Formula; Symmetry; System; Functional; Remark; Top optical phonon [cm⁻¹]; experimental value
monoclinic Ta5WN3; Cm; -; MACE-MPA-0 (machine-learned potential); without LO-TO splitting; 543; -
tetragonal HfSnO4; P-4m2; -; SevenNet-l3i5 (machine-learned potential); without LO-TO splitting; 661; -
orthorhombic SnGePbSiO8; Imm2; -; SevenNet-l3i5 (machine-learned potential); without LO-TO splitting; 746; -
MgZnO2; R3m; +0.5% biaxial strain in the (0001) plane; WC; without LO-TO splitting; 545; -
cubic LiSnBi; F-43m; -; optB88-vdW; without LO-TO splitting; 165; -
Cd3SSeTe; P3m1; -; PBE; without LO-TO splitting; 250; -
scheelite-type KTcO4; -; -; r2SCAN; without LO-TO splitting; 950; -
rhombohedral ordered ZnSn0.5Si0.5O3; R3; -; rigid-ion Morse (force field); without LO-TO splitting; 835; -
tetragonal TiTaC2; P4/mmm; uniaxial strain ∥ [100]: +2%, transverse dimensions constant; MACE-MPA-0 (machine-learned potential); without LO-TO splitting; 576; -
monoclinic ordered TiSi0.5Ge0.5; C2/m; +2.4% biaxial (001) strain at constant perpendicular cell length; PET-MAD-S 1.6 (machine-learned potential); without LO-TO splitting; 340; -
monoclinic In2Al4Sb3As3; Cm; -; MACE-MPA-0 (machine-learned potential); without LO-TO splitting; 319; -
trigonal Se; -; biaxially strained by +2% in the (0001) plane; r2SCAN+D3(BJ); without LO-TO splitting; 240; unstrained Se (P3221): highest zone-centre phonon = 237 cm⁻¹ (Raman-active A1 mode)
PtNi3GeSi3; Pm; -; PET-OMat-S (machine-learned potential); without LO-TO splitting; 386; -
Ru4N; Pm-3m; on the lattice of Fe4N; PET-OMat-S (machine-learned potential); without LO-TO splitting; 655; -
trigonal ordered CuGa0.5Al0.5O2; P-3m1; +2.4% biaxial (0001) strain at constant perpendicular cell length; PBEsol; without LO-TO splitting; 744; -
Ta3AlC; Pm-3m; -; SevenNet-l3i5 (machine-learned potential); without LO-TO splitting; 542; -
CrHfN2; P4/mmm; -; PET-OMat-S (machine-learned potential); without LO-TO splitting; 515; -
β-MoSi2; -; -; r2SCAN; without LO-TO splitting; 418; MoSi2 (I4/mmm): highest zone-centre phonon = 440 cm⁻¹ (Raman scattering)
tetragonal ordered Hf0.75Ti0.25O2; P-4m2; using the Hf3ZrO8 cell parameters; PBEsol; without LO-TO splitting; 676; -
rhombohedral ordered ZnS0.5Se0.5; R-3m; -; PET-MAD-S 1.6 (machine-learned potential); without LO-TO splitting; 241; -
InBiC3N6; R3c; -; MACE-MPA-0 (machine-learned potential); without LO-TO splitting; 2257; -
CdZnAsCl; R3m; -; PET-OMAD-S (machine-learned potential); without LO-TO splitting; 262; -
Cd4S3Se; P3m1; -1.5% biaxial strain in the (0001) plane, other dimensions held; PBE; without LO-TO splitting; 290; -
trigonal ordered CdSe0.5Te0.5; P3m1; -; Stillinger-Weber (force field); without LO-TO splitting; 241; -
rhombohedral ordered GaTe0.5S0.5; R-3m; -; MACE-MPA-0 (machine-learned potential); without LO-TO splitting; 153; -
orthorhombic ordered Ga1.5Al0.5NP; Cmm2; biaxially strained by +2.4% in the (001) plane; MACE-MPA-0 (machine-learned potential); without LO-TO splitting; 435; -
1T-SnSe2; P-3m1; uniaxial strain ∥ [11-20]: +2.25%, transverse dimensions constant; revPBE+D3(BJ); without LO-TO splitting; 236; -
tetragonal SnF2; P42/mnm; -; PBEsol; without LO-TO splitting; 349; -
tetragonal ThRu2Ge2; I4/mmm; +1.6% strain applied along the [110] axis; r2SCAN; without LO-TO splitting; 282; -
AlSiGeNbO8; I-4m2; -; SevenNet-l3i5 (machine-learned potential); without LO-TO splitting; 960; -
orthorhombic SrAg2ZrSe4; Cmm2; -; r2SCAN; "doubtful: it relaxed to a cell whose proportions differ from the given one's by over 8%; without LO-TO splitting"; 216; -
orthorhombic K2CrO4; Cmcm; using the Ag2CrO4 cell parameters; r2SCAN; without LO-TO splitting; 1067; -